Calculated properties

compound	space group	case	method	volume [A^3/atom]	measured
VWCN	No. 156	-	MACE-MPA-0 (machine-learned potential)	9.5	-
In2Ru	P4/mmm	-	SevenNet-0 (machine-learned potential)	21.9	-
AgCd2InSe4	No. 8	-	PET-MAD-S 1.6 (machine-learned potential)	28.4	-
V2Pt3	No. 71	biaxially strained by +3% in the (100) plane	r2SCAN	15.0	-
BaTa4C6	No. 123	-1% uniaxial deformation along [110]	PBEsol	14.8	-
Ta2Ni3PdAu2	No. 72	ordered Ibam structure with 50% unlike-atom pairs	PBEsol	14.1	-
Hf2TaCo9	No. 166	-	PET-OMat-S (machine-learned potential)	12.7	-
VCu5	Cmmm	-	MACE-MPA-0 (machine-learned potential)	12.5	-
GdInS2	No. 166	-	MACE-MPA-0 (machine-learned potential)	26.9	-
PtPd3	No. 65	-	PET-OMat-S (machine-learned potential)	15.3	-
Pb2HgS2Br2	No. 12	-	rev-vdW-DF2	30.2	-
LaAgTiO4	P4/nmm	-	r2SCAN	13.4	volume 13.31 Å³/atom (diffraction)
PdCo2Pt5Ni2	No. 10	+2% uniaxial deformation along [100]	r²SCAN+rVV10	13.6	-
Ti3TaSe8	No. 164	-	r²SCAN+rVV10	22.1	-
Hf2ZnAl	No. 123	-	SOGGA	17.6	-
CuAgCrO4	No. 82	-	r2SCAN	14.9	-